DFT results

Compound  Symmetry  System  Functional  Remark  Highest phonon wavenumber at q = 0 (without LO–TO splitting) [cm^-1]  experiment
SnS2  Fd-3m  -  r²SCAN+D3(BJ)  without LO-TO splitting  326  SnS2 (P-3m1): highest zone-centre phonon = 339 cm⁻¹ (single crystal, room-temperature far-infrared reflectivity)
tetragonal Pd2Si  P4/nmm, #129  -  MACE-MPA-0 (machine-learned potential)  without LO-TO splitting  431  -
hexagonal PbTe  P63/mmc, #194  uniaxial strain ε = +1.6% along [11-20]  LDA  without LO-TO splitting  111  unstrained PbTe (rocksalt, Fm-3m): highest zone-centre phonon = 31.46 cm⁻¹ (296 K, inelastic neutron scattering)
tetragonal Ir3Si2Al  P4/mmm, #123  -  PET-OMAD-S (machine-learned potential)  without LO-TO splitting  421  -
tetragonal ordered SnS0.5Se0.5  I41/amd, #141  under an applied pressure of 2 GPa  HSE06  without LO-TO splitting  173  -
CaLaRh2  Fm-3m  -  PBEsol  without LO-TO splitting  210  -
orthorhombic ordered Hf0.5Ti0.5Ge2  Amm2, #38  ε_biax = +2.4% in the (001) plane, all other strains zero  PET-OMat-S (machine-learned potential)  without LO-TO splitting  223  -
orthorhombic Sr6SiGeO2  Imm2, #44  under an applied pressure of 2 GPa  r2SCAN  without LO-TO splitting  372  -
tetragonal RuIrGeSi  P4mm, #99  -  PBEsol  without LO-TO splitting  395  -
tetragonal ordered Hf0.5Zr1.5Pt  P4mm, #99  -  PBEsol  without LO-TO splitting  227  -
trigonal Be3Mg5S6Se2  P3m1, #156  -  r2SCAN  without LO-TO splitting  625  -
Z phase (NbCrN)  -  uniaxial strain ε = -2% along [001]  HSE06  without LO-TO splitting  627  -